Calculated properties

compound; space group; case; method; cell volume per atom [A^3/atom]; lab value
ZrNbF6; No. 225; (111) biaxial strain, ε = +0.5%; DFT (PBE); 18; -
layered perovskite Sr2TiO4; -; -; r2SCAN meta-GGA; 14; volume = 13.58 Å³/atom (diffraction)
CsPbI3; Pm-3m; -; PBEsol+D3(BJ); 46; CsPbI3 (Pnma): volume = 44.39 Å³/atom (293 K, diffraction)
OsRhAl2; No. 225; -; PET-OMat-S (machine-learned potential); 14; -
FeCoB2; No. 38; uniaxial strain ∥ [100]: +1%; SevenNet-0 (machine-learned potential); 8; -
Fe3TlTe3; No. 176; uniaxial strain ∥ [0001]: +2.4%; DFT (PBE); 24; unstrained Fe3TlTe3 (P63/m): volume = 22.84 Å³/atom (diffraction)
antifluorite Na2Se; -; (110) biaxial strain, ε = +2%; DFT (PBEsol); 26; unstrained Na2Se (Fm-3m): volume = 26.31 Å³/atom (diffraction)
CaHfCd6; P4/mmm; +1.6% uniaxial strain along [100]; DFT (PBEsol); 22; -
ordered PbHf0.5Ti0.5O3; No. 123; at a pressure of 10 GPa; DFT-LDA; 12; -
ordered PbZr0.5Hf0.5O3; No. 25; -; SevenNet-l3i5 (machine-learned potential); 15; -
Sc3Ti2N3O4; No. 71; -; SevenNet-l3i5 (machine-learned potential); 11; -
Hf3ZrO8; P-4m2; -; MACE-MPA-0 (machine-learned potential); 11; -